Calculated properties

PBE gives orthorhombic ZrTiSi₂ in Pmc2₁ a density of states within about 0.4 eV of the Fermi energy of 0.393 states/eV per atom. PBE predicts that rhombohedral Sb₂Al₃P₂As₃ in R3m has a formation energy per atom of -0.1 eV per atom. PBEsol predicts that cubic MgZrRuZn in F4̄3m has a calculated VBM–CBM gap of 0.0 eV. GFN1-xTB (tight binding) gives trigonal NbS₂ (niobium disulfide) in P3̄m1 an average volume per atom of 15 Å³/atom. PBE predicts that brunogeierite (GeFe₂O₄) (+1.6% [111] uniaxial strain, lateral dimensions fixed) has a calculated VBM–CBM gap of 0.0 eV. Experimentally, unstrained GeFe2O4 (spinel, Fd-3m) has an optical gap of 2.3 eV (single crystal, approximate, optical absorption edge). PBE gives tetragonal TiO₂ (titanium dioxide) in P4₂/nmc (under an applied pressure of 16 GPa) an electron effective mass of 0.66 m0. In the lab, TiO2 (anatase, I41/amd) at ambient pressure shows an electron mass of 1 m_e (single crystal). PBE gives Ni3S2 in R32 (+1.5% biaxial strain in the (0001) plane) (remark: without LO-TO splitting) a highest phonon wavenumber at q = 0 (without LO–TO splitting) of 324 cm⁻¹. As measured, unstrained Ni3S2 (R32) has a highest zone-centre phonon of 351 cm⁻¹ (Raman). PET-OMAD-S+D3(BJ) (machine-learned potential) gives tetragonal ZnSn₃O₄ in P4mm (under an applied pressure of 3 GPa) an average volume per atom of 15 Å³/atom. WC gives BiRuLa2O6 in R3 (remark: doubtful: the cell's symmetry or starting geometry may have kept it from a lower structure) a density of states within about 0.2 eV of the Fermi energy of 0.499 states/eV per atom. PBEsol gives tetragonal MnNi₃Al₂ in I4/mmm (I4/mmm ordering, 56% unlike pairs) a formation energy per atom of -0.5 eV per atom. PET-OMat-S+D3(BJ) (machine-learned potential) gives Sc2InN3 in C2/m (C2/m order with 44% unlike pairs) a formation energy per atom of -1.4 eV per atom. LDA (VWN) gives trigonal Ge₂SbGaTe₅ in P3m1 a density of states within about 0.2 eV of the Fermi energy of 0.302 states/eV per atom. PBE gives orthorhombic Pb₄SSeTe₂ in Pmm2 (biaxially strained by +0.8% in the (001) plane) a unit-cell edge length a of 4.497 Å, a unit-cell parameter b of 6.449 Å, a lattice parameter c of 8.931 Å, a mass density of 7.662 g cm⁻³, an average nearest-neighbor distance of 3.095 Å and a minimum first-shell coordination distance d_min of S of 2.973 Å. PBEsol predicts that cubic Cd₄Se₃S in Pm3̄m (biaxially strained by +1% in the (001) plane) (remark: doubtful) has a density of states within about 0.2 eV of the Fermi energy of 0.157 states/eV per atom. PBEsol predicts that rhombohedral Sr₃CoIrO₆ in R3̄c (biaxially strained by +1.5% in the (0001) plane) has a magnetic moment of 0.4 Bohr magnetons per atom. MACE-MPA-0 (machine-learned potential) gives triclinic W₂NbAl₉ in P1̄ (remark: doubtful) an incompressibility of 159 GPa. TASK predicts that trigonal ZrS₂ (zirconium disulfide) in P3̄m1 ((0001) biaxial strain, ε∥ = -1.5%, ε⊥ = 0) has a calculated Eg^dir of 2.139 eV. SCAN predicts that tetragonal MnCoNi₆ in P4/mmm has a density of states within about 0.2 eV of the Fermi energy of 0.603 states/eV per atom, a DOS spin polarization near EF of -47.54 % and a maximum spin magnetic moment on a single atom of 3.512 Bohr magnetons. MACE-MPA-0 (machine-learned potential) gives rhombohedral YTiO₃ in R3̄c a C11 of 226.6 GPa, a C12 of 280.2 GPa, a C13 of 130.1 GPa, a C33 of 196.9 GPa and a C44 of 71.03 GPa. PBEsol predicts that thortveitite-type zinc pyrovanadate has an average volume per atom of 12 Å³/atom. Experiment gives Zn2V2O7 (C2/m) a volume of 12.71 Å³/atom (diffraction). revPBE+D3(BJ) predicts that hexagonal GaAl₂N₃ in P6₃mc (strained +1.8% in shear between [11̄00] and [0001]) has an electron effective mass of 0.26 m0. PBEsol predicts that cubic In (indium) in I4̄3d (biaxially strained by -2% in the (001) plane) has a calculated VBM–CBM gap of 0.0 eV. As measured, unstrained In (I4/mmm) has a band gap of 0 eV (a metal, no gap). PBE gives Ga in Cmce (at 2 GPa) a density of states within about 0.2 eV of the Fermi energy of 0.208 states/eV per atom and an average vF of 7.524 10⁵ m/s. SevenNet-l3i5 (machine-learned potential) gives hexagonal VSiC₂ in P6₃mc an average volume per atom of 11 Å³/atom. LDA gives rock-salt HfN in Fm-3m a mass density of 14.37 g cm⁻³, an average nearest-neighbor distance of 2.232 Å, a unit-cell edge length a of 4.464 Å and an average distance from the Hf site to its 6 nearest neighbors of 2.232 Å. Experiment gives it a density of 13.84 g/cm³ (cubic, theoretical) and a = 4.52 Å (experimental value quoted from Structure Reports). PET-OMat-S (machine-learned potential) gives tetragonal NiCuIn₄ in I422 a frequency of the lowest Γ-point optical mode (negative values denote imaginary frequencies) of 71.62 cm⁻¹. LDA predicts that SbB3N4 in Imm2 (at 3 GPa) has a density of states within about 0.2 eV of the Fermi energy of 0.207 states/eV per atom. PBEsol predicts that Ca2Cu in Pnma (+2.4% uniaxial strain along [100]) (remark: doubtful) has a uniaxial stress (tension positive) of 0.573 GPa. PBE predicts that tetragonal La₃Cr₃Bi₄ in I4̄ has a magnetic moment of 1.0 Bohr magnetons per atom. r²SCAN predicts that tetragonal ThCo₂Ge₂ in P4/nmm has a magnetic moment of 0.1 Bohr magnetons per atom. r²SCAN gives tetragonal CoAgAl₂ in P4/mmm ((001) biaxial strain, ε∥ = -3%, ε⊥ = 0) a density of states within about 0.2 eV of the Fermi energy of 0.242 states/eV per atom, an average vF of 7.992 10⁵ m/s, a DOS spin polarization near EF of 28.82 % and a maximum spin magnetic moment on a single atom of 0.601 Bohr magnetons. PBE+U gives monoclinic SnV₄O₁₂ in C2 a magnetic moment of 0.0 Bohr magnetons per atom.